First-principles data

Compound & Space group & System & Functional & Remark & Result & expt. \\
\hline
monoclinic Pt$_3$TeS$_5$ & #8 & nanosheet, 1L & rVV10 & - & calculated VBM–CBM gap 1.10 eV & - \\
tetragonal SrMg$_4$Ag$_2$(001) surface & #136 & slab thickness = 9.1 Å & GGA-PBEsol & - & density of states within about 0.2 eV of the Fermi energy 0.372 states/eV per atom & - \\
Ta8W & I4/mmm & (100) surface, 4.9 Å film & HSE & doubtful: it includes the strain energy of another functional's geometry & specific surface energy 2.71 J/m2 & - \\
monoclinic CsAuNH$_3$ & #15 & substitutional Ba impurity at the Cs site, substituted fraction x = 1/8 & GGA-PBEsol & doubtful & total magnetic moment per cell 0.250 Bohr magnetons; maximum local spin moment 0.011 Bohr magnetons & - \\
tetragonal PtAl$_8$ & #139 & substitutional Ir impurity at the Pt site, substituted fraction x = 1/8 & vdW-DF2 & doubtful: it includes the strain energy of another functional's geometry & ΔE$_{sub}$ -0.06 eV & - \\
tetragonal YOs$_2$Si$_2$(100) surface & #139 & slab thickness = 6.2 Å & PET-OMat-S (machine-learned potential) & - & specific surface energy 2.34 J/m2 & - \\
tetragonal IrSn$_4$ & #125 & - & r²SCAN & - & cell volume per atom 23.2 Å3/atom & IrSn4 (I41/acd): volume 22.66 Å³/atom (diffraction) \\
orthorhombic TaNbW$_6$(010) surface & #44 & slab thickness = 11.2 Å & r²SCAN & - & average nearest-neighbor distance ⟨d$_{NN}$⟩ 2.718 Å; film thickness (nucleus to nucleus) 9.109 Å; shortest nearest-neighbor distance 2.669 Å & - \\
monoclinic YSc$_5$P$_6$(010) surface & #12 & slab thickness = 16.9 Å & vdW-DF & doubtful: it includes the strain energy of another functional's geometry & specific surface energy 1.59 J/m2 & - \\
orthorhombic Ba$_5$Zn$_4$Cd$_2$ & #38 & - & PET-OMat-S (machine-learned potential) & - & S-wave velocity of the polycrystalline material 1.172 km s⁻¹; θ$_D$ from the mean sound velocity 120.9 K & - \\
tetragonal V$_5$Cr$_4$ & #139 & - & LDA & - & density of states within about 0.2 eV of the Fermi energy 0.960 states/eV per atom & - \\
SrScHfPt2 & I-4m2 & - & r2SCAN+SOC & - & cell volume per atom 23.2 Å3/atom & - \\
CoNi7Ge4 & Pm & Ag substituting for Ni (site 2 of 7), 1 in 14 & r²SCAN & - & ΔE$_{sub}$ 1.78 eV & - \\
monoclinic InGa$_3$N$_3$As & #8 & - & r²SCAN & - & density of states within about 0.4 eV of the Fermi energy 0.053 states/eV per atom & - \\
orthorhombic BaScAuTe$_3$(110) surface & #63 & slab thickness = 4.2 Å & BEEF-vdW & doubtful: the cells may differ in a second way, such as a distortion that only some of them made, so their differences needn't come from the stated change & IP 4.63 eV & - \\
trigonal Zr$_4$Sn$_2$CN & #164 & - & HSE & - & density of states within about 0.2 eV of the Fermi energy 0.333 states/eV per atom & - \\